Task: estimate the r²SCAN+U result for Sr2CuWO6 (I4/mmm).
Answer: minimum W–O interatomic distance 1.91 Å, minimum Cu–O interatomic distance 1.96 Å and minimum Sr–O interatomic distance 2.74 Å

Task: estimate the r²SCAN+rVV10 result for Ge2TeSe (R3m).
Answer: B0 31 GPa
Experimentally, Ge2TeSe (alloy, R3m) has a bulk modulus of 43 GPa (synchrotron powder XRD in a diamond anvil cell).

Task: estimate the DFT-r2SCAN result for PdGeTe (Pca21).
Answer: ρλ along the worst axis 87.0 ×10⁻¹⁶ Ω m²

Q: What does r²SCAN+rVV10 give for Ag5SiTe6 (C2/m)?
A: The bandwidth of hyperbolic dispersion is 0.00 eV and the mean interband ε″ (800–2500 nm) is 40.

Q: What does DFT-r2SCAN give for ScCoPtIn (F-43m)?
A: The In 5s orbital occupancy per atom is 1.2, the band center ε_5s − EF of occupied In states is -6.60 eV, the In 5p orbital occupancy per atom is 2.6 and the band center ε_5p − EF of occupied In states is -3.27 eV.

Task: estimate the DFT-r2SCAN result for CuAg2ZnGa (Imm2).
Answer: CIELAB lightness L* 85, CIELAB a* 4, yellowness (b*) 1 and metric chroma C*ab 4

Task: estimate the DFT-r2SCAN result for skutterudite CoAs3 (Im-3).
Answer: dE_g/dP 25.8 meV/GPa, calculated change in band gap per unit volumetric strain -3.19 eV, calculated direct band gap deformation potential ∂Eg,dir/∂ln V -3.19 eV and K 124 GPa
Experimentally, CoAs3 (Im-3) has a bulk modulus of 101 GPa (skutterudite).

Task: estimate the r²SCAN+rVV10 result for Ga2Te2ICl (Cm).
Answer: DOS effective mass md* of the conduction band 0.65 mₑ, Nc at 300 K 1.3e+19 per cm³, gap to the next-higher conduction band 2.08 eV, hole mass 0.73 mₑ, m*_DOS,h 1.1 mₑ and effective density of states for holes at T = 300 K 2.9e+19 per cm³

Task: estimate the DFT-r2SCAN result for NbRhIn (Immm).
Answer: bandwidth of hyperbolic dispersion 0.00 eV and mean interband ε″ (800–2500 nm) 40

Q: What does DFT-r2SCAN give for BaMg2Pd2Ga2 (R-3m)?
A: The bandwidth of hyperbolic dispersion is 0.00 eV and the mean interband ε″ (800–2500 nm) is 31.

Q: What does DFT-r2SCAN give for YPd2Ga5 (Immm)?
A: The bandwidth of hyperbolic dispersion is 0.00 eV and the mean interband ε″ (800–2500 nm) is 35.

Task: estimate the DFT-HSE06 result for Lu(OH)2Cl (Pnma).
Answer: calculated Eg 6.42 eV

Task: estimate the r²SCAN+rVV10 result for C4H5N3S (P21/c).
Answer: minimum C–H interatomic distance 1.08 Å, minimum C–N interatomic distance 1.32 Å and minimum C–S interatomic distance 1.74 Å

Task: estimate the r²SCAN+rVV10 result for Tl2CuCdBr6 (I4/m).
Answer: size of the spin moment per copper atom with spin-orbit interaction included 0.47 μ_B

Task: estimate the DFT-r2SCAN result for Zr2CrIn (P4/mmm).
Answer: density of states at the Fermi level 0.74 per eV per atom

Task: estimate the r²SCAN shifted to the HSE06 gap result for double perovskite Ba2DyNbO6.
Answer: energy at which direct absorption first reaches 10 per micrometre 4.90 eV, absorption coefficient at 589 nm from direct transitions 0.00 per μm and photovoltaic efficiency limit of a 0.5 μm film from direct optical transitions 0.0 %